DFT results

r²SCAN gives the manganese nickel copper silicide Mn4Ni3Cu3Si2 [P-6m2, no. 187] a ρ of 7.19 g/cm^3, an energy above the convex hull of competing phases of 25 meV per atom, a cohesive energy per atom of 4.30 eV/atom and an electronic DOS g(EF) of 0.33 per eV per atom.
r2SCAN+rVV10 predicts that the rubidium lithium bromide RbLi4Br5 [P21, no. 4] has a ρ of 3.07 g/cm^3.
GGA-PBE gives the zinc indium sulfide ZnIn2S4 [C2/c, no. 15] a mean atomic volume of 26.6 Å^3/atom. When ZnIn2S4 (R3m) is measured, the volume is 22.90 Å³/atom (diffraction).
r2SCAN+rVV10 gives As2O [Pmmn, no. 59] a magnetic moment per atom of 0.00 μB/atom.
r²SCAN predicts that B19 CuNiTi2 [Pmm2, no. 25] has an E_form of -0.22 eV/atom.
GGA-PBE gives Sb2O3 [P63] a magnetic moment per atom of 0.00 μB/atom.
GGA-PBE gives the lutetium copper sulfide LuCu5S4 [P2/c, no. 13] an E_form of -0.59 eV/atom.
r2SCAN+rVV10 predicts that the potassium copper telluride KCu2Te2 [I4/mmm, no. 139] has a mean atomic volume of 25.1 Å^3/atom.
HSEsol gives CuBiTeBr2 [R3m, no. 160] an E_form of -0.48 eV/atom.
the Hubbard-I limit (on PBEsol, with multiplets scaled to measurement) predicts that EuOI [P4/nmm, no. 129] has a f-ion valence in the Hubbard-I approximation of 3 and a Hubbard-I charge-transfer energy ΔCT (filled bands → f shell) of 2.6 eV.
r²SCAN gives YMnIn intermetallic [Amm2, no. 38] a ρ of 6.09 g/cm^3, a cohesive energy per atom of 3.60 eV/atom and an electronic DOS g(EF) of 0.299 per eV per atom.
GGA-PBE predicts that BaI2O6 [C2/c, no. 15] has a magnetic moment per atom of 0.00 μB/atom.
r2SCAN+U predicts that Cs2MnBr5 [P4/mmm] has a mean atomic volume of 38.9 Å^3/atom.
r2SCAN+rVV10 predicts that SnTlSbSe3 [P-1, no. 2] has a mean atomic volume of 27.6 Å^3/atom.
r2SCAN+rVV10 predicts that the iron ruthenium chloride Fe2RuCl6 [C2/m, no. 12] has an exfoliation energy of 14.7 meV/Å^2.
r2SCAN+rVV10 gives the potassium indium telluride K5InTe4 [I-4, no. 82] an E_form of -1.05 eV/atom.